Calculated properties

PBEsol run on tetragonal Ga4Ni5Mn in P4/mmm, no. 123, pressurized to 20 GPa finished: D(E) averaged from about 0.2 eV below to about 0.2 eV above E_F = 0.503 states/eV per atom, spin polarization near the Fermi level = -7.44 %, largest local magnetic moment (spin contribution) = 3.064 μB
PBEsol run on cubic InS in F-43m, no. 216, pressurized to 1.5 GPa finished: D(E) averaged from about 0.2 eV below to about 0.2 eV above E_F = 0.636 states/eV per atom, avg. Fermi velocity v_F = 4.347 10⁵ m/s, enthalpy with the I4/mmm phase taken as zero = 373.3 meV atom⁻¹
AM05 run on monoclinic AuPd3Zr4 in Pm, no. 6 finished: D(E) averaged from about 0.2 eV below to about 0.2 eV above E_F = 1.024 states/eV per atom
r2SCAN run on tetragonal AlGaMn2 in P4/mmm, no. 123 finished: D(E) averaged from about 0.2 eV below to about 0.2 eV above E_F = 0.537 states/eV per atom, avg. Fermi velocity v_F = 4.826 10⁵ m/s, spin polarization near the Fermi level = -45.67 %, largest local magnetic moment (spin contribution) = 3.375 μB
rev-vdW-DF2 run on trigonal VHfS3Te in P3m1, no. 156, biaxially strained by -3% in the (0001) plane finished: D(E) averaged from about 0.2 eV below to about 0.2 eV above E_F = 0.386 states/eV per atom, spin polarization near the Fermi level = 9.27 %, largest local magnetic moment (spin contribution) = 0.916 μB, E(ε) − E(0) = 17.24 meV atom⁻¹, ⟨σ_∥⟩ (tension positive) = -4.339 GPa
HSE06 run on MgPd2Ga in Fm-3m finished: D(E) averaged from about 0.2 eV below to about 0.2 eV above E_F = 0.323 states/eV per atom, avg. Fermi velocity v_F = 10.66 10⁵ m/s, G_VRH = 31.87 GPa, polycrystalline Young's modulus (Hill) = 88.26 GPa, elastic stiffness coefficient c11 = 141.0 GPa, elastic stiffness coefficient c12 = 121.0 GPa
MS-B86bl run on monoclinic IrMnO4 in P2/m, no. 10 (remark: doubtful) finished: D(E) averaged from about 0.2 eV below to about 0.2 eV above E_F = 0.401 states/eV per atom, spin polarization near the Fermi level = 58.26 %, largest local magnetic moment (spin contribution) = 2.991 μB
r2SCAN run on trigonal Ni2Sn3 in P-3m1, no. 164 finished: D(E) averaged from about 0.2 eV below to about 0.2 eV above E_F = 0.512 states/eV per atom
r2SCAN run on tetragonal Ga7Pt2Sc in I4/mmm, no. 139 finished: D(E) averaged from about 0.2 eV below to about 0.2 eV above E_F = 0.252 states/eV per atom
mBEEF run on cubic NbNi in Pm-3m, no. 221 finished: D(E) averaged from about 0.2 eV below to about 0.2 eV above E_F = 1.383 states/eV per atom, avg. Fermi velocity v_F = 3.409 10⁵ m/s
r²SCAN+SOC run on Ti6SnBi2 in P-62m, on the lattice of Zr6SnBi2 finished: D(E) averaged from about 0.2 eV below to about 0.2 eV above E_F = 1.024 states/eV per atom
PBEsol run on rock-salt ScN in Fm-3m, no. 225, biaxially strained by +0.5% in the (001) plane finished: D(E) averaged from about 0.2 eV below to about 0.2 eV above E_F = 0.031 states/eV per atom, E(ε) − E(0) = 0.732 meV atom⁻¹, ⟨σ_∥⟩ (tension positive) = 2.321 GPa
LDA run on tetragonal AlGa3Pt4Sr2 in P-4m2, no. 115 finished: D(E) averaged from about 0.2 eV below to about 0.2 eV above E_F = 0.530 states/eV per atom
GW (G0W0 from PBE) run on B2 YMg in Pm-3m, no. 221 finished: D(E) averaged from about 0.2 eV below to about 0.2 eV above E_F = 1.188 states/eV per atom, avg. Fermi velocity v_F = 3.464 10⁵ m/s
rev-vdW-DF2 run on tetragonal MnGeO2 in P4/nmm, no. 129 finished: D(E) averaged from about 0.2 eV below to about 0.2 eV above E_F = 0.371 states/eV per atom, spin polarization near the Fermi level = -12.41 %, largest local magnetic moment (spin contribution) = 3.671 μB
HSE06 run on TaCo2Al in Fm-3m finished: D(E) averaged from about 0.2 eV below to about 0.2 eV above E_F = 0.134 states/eV per atom, spin polarization near the Fermi level = 96.94 %, largest local magnetic moment (spin contribution) = 1.321 μB [observed: ordered moment = 0.75 μB (for Co)]
LDA run on cubic NiPtBa2O6 in Fm-3m, no. 225 finished: D(E) averaged from about 0.2 eV below to about 0.2 eV above E_F = 1.187 states/eV per atom, largest local magnetic moment (spin contribution) = 0.000 μB, spin polarization near the Fermi level = -58.54 %
PBEsol run on tetragonal In2PdMg5 in I4/mmm, no. 139 (remark: doubtful) finished: D(E) averaged from about 0.2 eV below to about 0.2 eV above E_F = 0.331 states/eV per atom
r2SCAN run on bcc V finished: D(E) averaged from about 0.2 eV below to about 0.2 eV above E_F = 1.702 states/eV per atom, avg. Fermi velocity v_F = 4.092 10⁵ m/s
TM run on rhombohedral Al4Ag2Ti in R-3m, no. 166 finished: D(E) averaged from about 0.2 eV below to about 0.2 eV above E_F = 0.395 states/eV per atom
PBEsol run on monoclinic AlCu8 in C2/m, no. 12 (remark: doubtful) finished: D(E) averaged from about 0.2 eV below to about 0.2 eV above E_F = 0.303 states/eV per atom
LDA run on tetragonal USbS in I4/mmm, no. 139 finished: D(E) averaged from about 0.2 eV below to about 0.2 eV above E_F = 2.034 states/eV per atom, spin polarization near the Fermi level = 86.30 %, largest local magnetic moment (spin contribution) = 2.062 μB
LDA run on hexagonal TiBaSe3 in P63/mmc, no. 194 (remark: doubtful) finished: D(E) averaged from about 0.2 eV below to about 0.2 eV above E_F = 0.361 states/eV per atom
PBEsol run on monoclinic Ag2Mn3Ir in Pm, no. 6, biaxially strained by -2% in the (001) plane finished: D(E) averaged from about 0.2 eV below to about 0.2 eV above E_F = 0.681 states/eV per atom, spin polarization near the Fermi level = -5.79 %, largest local magnetic moment (spin contribution) = 3.612 μB, E(ε) − E(0) = 5.733 meV atom⁻¹, ⟨σ_∥⟩ (tension positive) = -3.001 GPa